First-principles data

TPSS gives MgPb₂ZnTe₄ (P3m1) a calculated minimum direct energy gap of 1.494 eV.
LDA gives sphalerite zinc selenide (+3.6% shear strain between [110] and [001]) a strain energy of 3.750 meV/atom and a stress in shear of 1.540 GPa.
PBEsol predicts that Ti₃Pt₂NiSi₃ (P3m1) has a Debye characteristic temperature from elastic data of 418.9 K.
r2SCAN+D3(BJ) predicts that niobium ditelluride (NbTe₂) (Fmm2) has a mean atomic volume of 27.2 Å^3/atom. As measured, NbTe2 (C2/m) has a volume of 26.20 Å³/atom (diffraction).